Rb3Sb2Br9 (P-3m1, #164) was studied in r2SCANh, where its computed bandgap energy equals 2.5 eV. As measured, Rb3Sb2Br9 (P-3m1) has an optical gap of 2.48 eV (at an unstated temperature).

mercury thioindate (Fd-3m, #227) (structure relaxed at the r²SCAN level) was studied in r2SCANh, where its computed bandgap energy equals 1.5 eV. When it is measured, the band gap is 2.0 eV (spinel, 300 K, direct, optical).

Within PBE, Pb2(VO)3(SeO3)5 (Pnma, #62) is found to have a computed bandgap energy of 1.2 eV. Experiment gives Pb2(VO)3(SeO3)5 (orthorhombic) a band gap of 3.14 eV.

Rb2In2(Te4O10)(TeO3)2 (P-1, #2) was studied in HSE06+D3, where its computed bandgap energy equals 4.3 eV.

CsCl-type caesium auride (structure relaxed at the r²SCAN level) was studied in LC-ωPBE, where its computed bandgap energy equals 4.5 eV. Experimentally, it has an optical gap of 2.6 eV (CsCl type, 298 K).

Within HSE06, K3Ta2AsSe11 (Cc, #9) is found to have a computed bandgap energy of 2.1 eV.

Within HSE06, Ba3InS4Cl (I4/mcm, #140) is found to have a computed bandgap energy of 3.9 eV.

Within LDA, europium iron garnet (EuIG) is found to have a computed bandgap energy of 0.0 eV.

BeAl2O4 (Pnma) was studied in r2SCANh, where its computed bandgap energy equals 8.4 eV. Measurements on it find a band gap of 9.0 eV (chrysoberyl, single crystal).

Within r2SCANh, LiMgVO4 (Cmcm, #63) is found to have a computed bandgap energy of 4.8 eV. As measured, LiMgVO4 (Cmcm) has a band gap of 3.43 eV (powder, UV-Vis diffuse reflectance).

orthorhombic LuFeO3 was studied in r2SCAN0, where its computed bandgap energy equals 5.2 eV. In the lab, LuFeO3 (Pnma) shows an optical gap of 2.06 eV (orthorhombic perovskite, powder, direct-transition Tauc fit, UV-vis absorbance).

Within AM05, Tl2CdSnSe4 (I-42m) is found to have a computed bandgap energy of 0.6 eV. In experiments on it, the band gap is 1.39 eV (optical).

Within PBE0, calcite-type vanadium(III) borate is found to have a computed bandgap energy of 3.6 eV.

Within HSE06+D3, orthorhombic samarium orthochromite (remark: 4f levels left out) is found to have a computed bandgap energy of 4.4 eV.

Within QSGW with the vertex, chalcopyrite cadmium silicon diarsenide (structure relaxed at the r²SCAN level) is found to have a computed bandgap energy of 1.6 eV. Experimentally, it has a band gap of 1.6 eV.

Within HSE06, scheelite-type barium tungsten oxide is found to have a computed bandgap energy of 6.4 eV.

Within r²SCAN, tetragonal neodymium orthovanadate (remark: 4f levels left out) is found to have a computed bandgap energy of 3.4 eV. Experimentally, NdVO4 (I41/amd) has an optical gap of 3.72 eV (zircon, single crystal, 298 K, direct, from Urbach-edge fit, optical absorption).

claudetite I (diarsenic trioxide) was studied in HSE06, where its computed bandgap energy equals 5.4 eV. Experiment gives it a band gap of 4.0 eV (monoclinic).

Pb4(BO3)2(SO4) (P21/c, #14) (structure relaxed at the r²SCAN level) was studied in an optimally tuned hybrid with spin-orbit coupling, where its computed bandgap energy equals 4.7 eV. When it is measured, the band gap is 4.03 eV (monoclinic).

EuGe2-type strontium digermanide (structure relaxed at the r²SCAN level) was studied in HSE06, where its computed bandgap energy equals 0.0 eV.

orthorhombic strontium metaplumbate (structure relaxed at the r²SCAN level) was studied in CAM-B3LYP, where its computed bandgap energy equals 3.8 eV. When it is measured, the band gap is 1.76 eV (optical).

mixed-valence perovskite CsAuCl3 (geometry optimized at the r²SCAN+rVV10 level) was studied in evGW0, where its computed bandgap energy equals 1.3 eV.

perovskite gadolinium scandium oxide was studied in vdW-DF-cx, where its computed bandgap energy equals 3.4 eV.

pyrite-type rhodium diselenide was studied in revTPSS, where its computed bandgap energy equals 0.0 eV. Measurements on RhSe2 (phase not stated) find an optical gap of 0.6 eV (298 K).